Computed values

DFT (LDA) run on spinel CdCr2S4 finished: unit-cell edge length a = 10.017 angstrom; vs experiment: a = 10.21 Å (spinel)
r2SCAN+D3 run on orthorhombic LaInO3 (Pnma) finished: unit-cell edge length a = 5.934 angstrom, unit cell dimension b = 8.222 angstrom, unit-cell parameter c = 5.720 angstrom; vs experiment: a = 5.722 Å (orthorhombic perovskite, a, setting, on the paper's own axes)
rVV10 run on AlB2-type TaB2 (P6/mmm) finished: unit-cell edge length a = 3.103 angstrom, unit-cell parameter c = 3.352 angstrom; vs experiment: a = 3.078, c = 3.265 Å (AlB2 type)
HSEsol run on rock-salt PbSe (Fm-3m) finished: unit-cell edge length a = 6.095 angstrom; vs experiment: a = 6.124 Å (halite, 298 K)
HSEsol run on cubic CaZrO3 (Pm-3m) finished: unit-cell edge length a = 4.077 angstrom; vs experiment: a = 4.02 Å (diffraction)
r2SCAN+D3 run on cubic BaSnO3 finished: unit-cell edge length a = 4.119 angstrom; vs experiment: a = 4.115 Å (cubic perovskite)
PBE+D3 run on Ag2PdO2 (Immm) finished: unit-cell edge length a = 2.997 angstrom, unit cell dimension b = 4.557 angstrom, unit-cell parameter c = 9.947 angstrom; vs experiment: a = 3.008 Å (X-ray powder diffraction, on the paper's own axes)
r2SCAN+D3 run on hexagonal Pd2Ge finished: unit-cell edge length a = 6.646 angstrom, unit-cell parameter c = 3.478 angstrom; vs experiment: a = 6.712, c = 3.408 Å (Fe2P type)
BEEF-vdW run on NiAs-type MnAs finished: unit-cell edge length a = 3.755 angstrom, unit-cell parameter c = 5.588 angstrom; vs experiment: a = 3.716, c = 5.704 Å (hexagonal)
r2SCAN0 run on Ba3Ta2Se9 (P2_1/c) finished: unit-cell edge length a = 7.415 angstrom, unit cell dimension b = 12.455 angstrom, unit-cell parameter c = 17.790 angstrom, β angle = 97.65 °; vs experiment: a = 7.358, b = 12.374, c = 17.593 Å (monoclinic Ba3TM2Se9 type, 273 K, single-crystal XRD, on the paper's own axes)
vdW-DF2 run on cubic spinel CdIn2O4 finished: unit-cell edge length a = 9.479 angstrom; vs experiment: a = 9.115 Å (spinel)
rVV10 run on L12 ZrRh3 (Pm-3m) finished: unit-cell edge length a = 3.991 angstrom; vs experiment: a = 3.927 Å